Calculated properties

[DFT-PBEsol] Ti8Ir [I4/mmm, No. 139], under an applied pressure of 12 GPa: mean atomic volume = 15 Å³ per atom
[DFT-r2SCAN] HfMo2CrN4 [P3m1]: mean atomic volume = 10 Å³ per atom
[DFT-PBEsol] ordered Sn1.5Si1.5C4 [R3m, No. 160]: mean atomic volume = 12 Å³ per atom
[DFT-r2SCAN] UCo4Sn [F-43m, No. 216], uniaxial strain ∥ [111]: +0.5%: mean atomic volume = 14 Å³ per atom
[DFT-r2SCAN] In6AlSb7 [R3m, No. 160], uniaxial strain ∥ [1-100]: +0.75%: mean atomic volume = 35 Å³ per atom
[DFT-r2SCAN] UCr4C4 [I4/m]: mean atomic volume = 10 Å³ per atom
[rVV10] Hf3Fe4Sn [R-3m, No. 166]: mean atomic volume = 15 Å³ per atom
[WC] Zn6Si2NF [Fm-3m]: mean atomic volume = 14 Å³ per atom
[PET-OMAD-S (machine-learned potential)] LuYAl6 [P4/mmm, No. 123]: mean atomic volume = 19 Å³ per atom
[DFT-HSE06] InS [Pnnm], +3% uniaxial strain along [100]: mean atomic volume = 26 Å³ per atom; vs experiment: unstrained InS (Pnnm): volume = 23.29 Å³/atom (diffraction)
[CHGNet 0.3.0 (machine-learned potential)] Sc2Ti6N [Fm-3m, No. 225], uniaxial strain ∥ [001]: -3%: mean atomic volume = 17 Å³ per atom
[rev-vdW-DF2] LaH2I [R-3m, No. 166]: mean atomic volume = 21 Å³ per atom
[DFT-PBEsol] ordered CdS0.5Te0.5 [R3m, No. 160], 25% unlike-species pairs, R3m ordering: mean atomic volume = 29 Å³ per atom
[DFT-PBEsol] Rb2ZnGeSe4 [I-42m, No. 121]: mean atomic volume = 27 Å³ per atom
[EAM (force field)] AgCo4Ni3 [P3m1, No. 156], (0001)-plane biaxial strain: -2.25%: mean atomic volume = 12 Å³ per atom
[SevenNet-l3i5 (machine-learned potential)] Pb4Cd2Te5Se [C2/m, No. 12], (001)-plane biaxial strain: -1%: mean atomic volume = 32 Å³ per atom